Calculated properties

GeO8SiTi2 (Immm, orthorhombic)
functional: SevenNet-l3i5 (machine-learned potential)
speed of sound (shear waves, polycrystal): 5.098 km/s
elastic Debye temperature θD: 789.8 K

GeSi3 (R3m, rhombohedral), (11-20) surface, 5.9 Å thick hydrogen-passivated film
functional: PBE
conduction band minimum below the vacuum level: 3.33 eV

GeSb2Se2Te2 (R3m, rhombohedral), 2D sheet, 1-layer
functional: rVV10
average nearest-neighbor distance: 2.908 Å
vertical distance between the top and bottom atoms: 11.03 Å
a: 4.176 Å

NbWC2 (P4/mmm), (110) surface, 8.8 Å film
functional: PBEsol
DOS near EF (about ±0.2 eV): 0.529 states/eV per atom

Pb5Se2Te3 (C2/m, monoclinic), (010) surface, 12.6 Å thick layer
functional: revPBE
remark: doubtful: it includes the strain energy of another functional's geometry
surface energy γ: 0.14 J/m2

O5TaV (P21/m, monoclinic), (010) surface, 9.3 Å thick layer
functional: r²SCAN+rVV10
surface energy γ: 0.94 J/m2

Th4As3P (Im-3m)
functional: PBEsol
DOS near EF (about ±0.4 eV): 0.704 states/eV per atom
shear modulus (VRH average): 47.67 GPa
Young's modulus (Voigt–Reuss–Hill average): 124.7 GPa
highest Γ-point phonon frequency of the simulation cell: 186.9 cm^-1
νH: 0.308
aggregate compressional wave velocity VP: 4.006 km/s

As2AuCo (P-3m1, trigonal), (11-20) surface, 3.8 Å thick layer
functional: PBE
average nearest-neighbor distance: 2.386 Å
separation of the film's two opposite outermost atomic planes: 2.415 Å
shortest nearest-neighbor distance: 2.304 Å

NiSi2Ti (Pmn21, orthorhombic), (100) surface, 3.8 Å thick layer
functional: vdW-DF-cx
work function: 4.42 eV

trirutile-type F6Li2Ti, (001) surface, 13.6 Å thick layer
functional: r2SCAN
ionization energy: 8.80 eV

Sb4SSe3Te2 (Cm)
functional: r²SCAN+D3(BJ)
orientationally averaged effective hole mass (harmonic average): 0.569 mₑ

alpha-SnSe (Pnma), sheet, 3 layers
functional: LDA
ionization energy: 4.62 eV
measured: SnSe (orthorhombic (GeS-type, Pnma)): ionisation energy = 4.92 eV ((100) face, XPS secondary cut-off)

ZnCd4S4Se (Cm)
functional: Stillinger-Weber (force field)
shear modulus (VRH average): 38.23 GPa
Young's modulus (Voigt–Reuss–Hill average): 95.51 GPa
highest Γ-point phonon frequency of the simulation cell: 425.4 cm^-1
formation energy referenced to the Imm2 phases of Cd5S4Se and Zn5S4Se: 11.59 meV per atom
νH: 0.249
aggregate compressional wave velocity VP: 4.820 km/s

In4GaAs2Bi3 (I-4m2), (100) surface, 4.6 Å film
functional: PBE
conduction band minimum below the vacuum level: 4.16 eV

purple gold (Al2Au)
functional: PBE
bulk modulus K: 105 GPa

IrScSi3 (I4mm, tetragonal), (100) surface, 6.1 Å thick layer
functional: PBEsol
DOS near EF (about ±0.2 eV): 0.496 states/eV per atom